DFT results

Calculations on Cd5STe4 (R3m) (-0.8% uniaxial strain along [1-100]) with DFT (r2SCAN) yield an energy relative to the unstrained cell of 0.267 meV/atom and a uniaxial stress, positive in tension of -0.321 GPa.
When unstrained BaZrO3 (Pm-3m) is measured, the band gap is 5.1 eV (powder, UV-vis diffuse reflectance). With hybrid DFT (HSE06), we obtain for BaZrO3 (barium zirconate) (No. 140) (-1.5% biaxial strain in the (001) plane) a calculated band gap of 4.9 eV.
Calculations on SrSiF6 (strontium hexafluorosilicate) (No. 225) with DD-PBE0 yield a calculated band gap of 13.8 eV.
With DFT (r2SCAN), we obtain for SnCdCu2S2Te2 (No. 42) (remark: without LO-TO splitting) a top optical phonon of 293 cm-1.
With DFT-PBEsol, we obtain for InCuAsO4 (I-4) (on the lattice of AgCuAsO4) a lowest optical phonon at the zone centre (negative if imaginary) of 51.43 cm⁻¹.
With DFT-PBEsol, we obtain for calcium magnesium aluminum selenide (CaMg2Al2Se6) (No. 1) a volume of 28 Å³/atom.
Calculations on barium tantalum tin oxide (Ba2TaSnO6) (No. 123) (at 4 GPa) with hybrid DFT (HSE06) yield a density of states within about 0.2 eV of the Fermi level of 0.083 states/eV per atom.
With DFT (LDA), we obtain for Heusler MgInPd2 an energy of formation of -0.7 eV/atom.
With PET-OMat-S (machine-learned potential), we obtain for intermetallic Hf2AgIn (No. 123) a shear modulus (Hill average) of 40.89 GPa, a Young's modulus (Hill average) of 108.7 GPa, an elastic constant C11 of 136.6 GPa, an elastic constant C12 of 90.43 GPa, an elastic constant C13 of 86.68 GPa and an elastic constant C33 of 150.4 GPa.
Calculations on YAlTe3 (P21/m) with DFT (r2SCAN) (remark: without LO-TO splitting) yield a top optical phonon of 385 cm-1.
With hybrid DFT (HSE06), we obtain for lanthanum palladium antimonide (LaPdSb) (No. 216) a calculated band gap of 0.6 eV.
Calculations on Sr5TeS3Se (No. 8) with DFT-PBEsol yield a volume of 29 Å³/atom.
Calculations on Ni6AlSi (P4/mmm) with DFT (r2SCAN) yield a lowest optical phonon at the zone centre (negative if imaginary) of 154.7 cm⁻¹.
With BEEF-vdW, we obtain for HfPt2S2Se4 (Cm) (remark: doubtful: it relaxed to a cell whose proportions differ from the given one's by over 8%) a hole mass (harmonic mean over directions) of 0.893 m_e.
Calculations on intermetallic LaY2In3 (No. 123) with PBEsol+SOC yield a density of states within about 0.2 eV of the Fermi level of 0.540 states/eV per atom.
With r2SCAN-L, we obtain for francium rhodium fluoride (Fr2RhF5) (No. 123) (-1% biaxial strain in the (001) plane) a calculated band gap of 0.4 eV.
Calculations on FeSi-type RuSi (P213) (+0.5% uniaxial strain along [110]) with DFT-PBEsol (remark: without LO-TO splitting) yield a top optical phonon of 446 cm-1.
Calculations on Si4As7N (No. 146) with HSEsol yield a calculated band gap of 0.0 eV.
Calculations on manganese cadmium silicide (Mn2CdSi) (No. 123) with PET-OMat-S (machine-learned potential) (remark: without LO-TO splitting) yield a top optical phonon of 330 cm-1.
With PET-OMat-S (machine-learned potential), we obtain for Al2Ga2N3P (No. 156) (remark: without LO-TO splitting) a top optical phonon of 704 cm-1.
With HISS, we obtain for CGe2Si2 (No. 160) a calculated band gap of 0.0 eV.
With MS-PBEl, we obtain for Ba4Ag3AuSb4 (C2) (remark: doubtful: it includes the strain energy of another functional's geometry) an energy of mixing from BaAgSb and BaAuSb in the I41md structure of 1.329 meV/atom.
Calculations on intermetallic Nb2Ru (No. 164) (at 4 GPa) with MS0 yield a density of states within about 0.2 eV of the Fermi level of 0.416 states/eV per atom.
With DFT (r2SCAN), we obtain for Zr2P2O (No. 12) (-3% biaxial strain in the (100) plane) a longest distance from O to its first shell of neighbours of 2.131 Å and a strain normal to the (100) plane of 1.990 %.
Calculations on Ga2In2N3As (No. 25) (+3.6% biaxial strain in the (010) plane) with PET-OMAD-S (machine-learned potential) yield a volume of 16 Å³/atom.
Calculations on V2Ti2CN (No. 44) with MACE-MPA-0 (machine-learned potential) yield an energy of formation of -0.8 eV/atom.
Calculations on Zn3SSe2 (No. 119) (+2.4% biaxial strain in the (001) plane) with DFT (r2SCAN) yield a volume of 22 Å³/atom.
With DFT-PBEsol, we obtain for GaAl2BAs4 (R3m) (remark: without LO-TO splitting) a top optical phonon of 629 cm-1.
With mBEEF, we obtain for intermetallic Nb6RuAu (No. 200) a volume of 17 Å³/atom.
Calculations on Pt3TiS3Se5 (No. 6) with r2SCAN+D3(BJ) yield a mean distance from the Ti site to its 6 nearest neighbours of 2.521 Å.
With hybrid DFT (HSE06), we obtain for palladium tin fluoride (PdSnF6) (No. 166) (on the lattice of PdPbF6) a calculated smallest direct gap of 2.649 eV.
With hybrid DFT (HSE06), we obtain for Ni2SrSi2N (No. 139) (+3% uniaxial strain along [100]) a lowest optical phonon at the zone centre (negative if imaginary) of 137.2 cm⁻¹.